DFT results

With HSE06, we obtain for the (100) surface plane of RbCaCl₃ (rubidium calcium trichloride) (I4/mcm) (7.4 Å thin film) a calculated smallest valence-to-conduction band gap at the same k-point of 6.210 eV. Calculations on LuO₆ScY₂(112̄0) (P6̄m2) (3.6 Å thin film) with HSE06 yield a calculated smallest valence-to-conduction band gap at the same k-point of 4.606 eV. When bulk TeO2 (alpha-TeO2 (paratellurite), P41212) is measured, the smallest direct gap is 3.79 eV (powder, diffuse reflectance spectroscopy). With HISS, we obtain for gamma-tellurium(IV) oxide(100) (6.4 Å thin film) a calculated smallest valence-to-conduction band gap at the same k-point of 4.317 eV. Experiment gives bulk ZnAs2 (P21/c) a band gap of 0.92 eV. Calculations on the (100) surface plane of ZnAs₂ (zinc diarsenide) (P4₃2₁2) (8.0 Å thin film) with r²SCAN yield a calculated smallest valence-to-conduction band gap at the same k-point of 0.608 eV. With HSE06, we obtain for O₈Pb₂Ti₃(110) (C2/m) (5.3 Å thin film) a calculated smallest valence-to-conduction band gap at the same k-point of 4.331 eV. Calculations on the (11-20) surface of pilsenite (Bi4Te3) (R-3m) (9.0 Å film) with LDA (remark: doubtful: the gap is so narrow that the bands may be crossed or inverted) yield a calculated smallest valence-to-conduction band gap at the same k-point of 0.318 eV. With HISS, we obtain for Cl₂F₂Fr₂Hg(100) (I4/mmm) (7.4 Å thin film) a calculated smallest valence-to-conduction band gap at the same k-point of 4.692 eV. Calculations on SrCO₃ (strontium carbonate) (P2₁/m) with TASK yield a calculated smallest valence-to-conduction band gap at the same k-point of 6.486 eV. With PBEsol, we obtain for InN₂Sc(112̄0) (P3m1) (8.9 Å thin film) a calculated smallest valence-to-conduction band gap at the same k-point of 0.917 eV. With PBEsol, we obtain for BrIPb(010) (Pnma) (11.2 Å thin film) a calculated smallest valence-to-conduction band gap at the same k-point of 2.586 eV. With rVV10, we obtain for Pd₃S₈V₂ (P3̄m1) a calculated smallest valence-to-conduction band gap at the same k-point of 1.257 eV. With HSE06, we obtain for the (010) surface plane of ZrGeO₄ (zirconium orthogermanate) (P2₁/c) (4.7 Å thin film) a calculated smallest valence-to-conduction band gap at the same k-point of 4.580 eV. With HISS, we obtain for HfS₂Se₂Zr (P2₁/m) a calculated smallest valence-to-conduction band gap at the same k-point of 1.742 eV. Calculations on GaIO₆Pb (P312) with r²SCAN yield a calculated smallest valence-to-conduction band gap at the same k-point of 2.689 eV. Calculations on MoS₆W₂ (Cm) with LDA yield a calculated smallest valence-to-conduction band gap at the same k-point of 1.012 eV. Calculations on Cd₂MgSSe₂(010) (Cmc2₁) (7.3 Å thin film) with HSE06 yield a calculated smallest valence-to-conduction band gap at the same k-point of 2.787 eV. Calculations on AsO₆SbSr(112̄0) (P312) (5.1 Å thin film) with HSEsol yield a calculated smallest valence-to-conduction band gap at the same k-point of 4.483 eV. Calculations on GaIn₂N₄Sc (Cm) with HSE06 yield a calculated smallest valence-to-conduction band gap at the same k-point of 2.639 eV. With r²SCAN+SOC, we obtain for the (001) surface of Ca2BiF (P21/c) (13.8 Å film) a calculated smallest valence-to-conduction band gap at the same k-point of 1.152 eV. With HSE06, we obtain for the (010) surface plane of TlI₃ (thallous triiodide) (Pnma) (9.3 Å thin film) a calculated smallest valence-to-conduction band gap at the same k-point of 2.419 eV. Calculations on a (0001)-oriented film of LaBr₃ (lanthanum tribromide) (thickness t ≈ 11 Å) with HSEsol yield a calculated smallest valence-to-conduction band gap at the same k-point of 4.530 eV. With HSE06, we obtain for the (11-20) surface of CdInAsS (R3m) (10.6 Å film) a calculated smallest valence-to-conduction band gap at the same k-point of 1.755 eV. Measurements on bulk Bi2Te3 (R-3m) find a smallest direct gap of 0.18 eV. With HISS, we obtain for a 2D sheet of Bi₂Te₃ (dibismuth tritelluride) (R3m) (layer count 2) a calculated smallest valence-to-conduction band gap at the same k-point of 1.174 eV and a directionally averaged hole effective mass (harmonic mean) of 0.605 m_0. With HSE06, we obtain for the (11-20) surface of 2H-BaNiO3 (P63/mmc) (8.4 Å film) a calculated smallest valence-to-conduction band gap at the same k-point of 2.770 eV.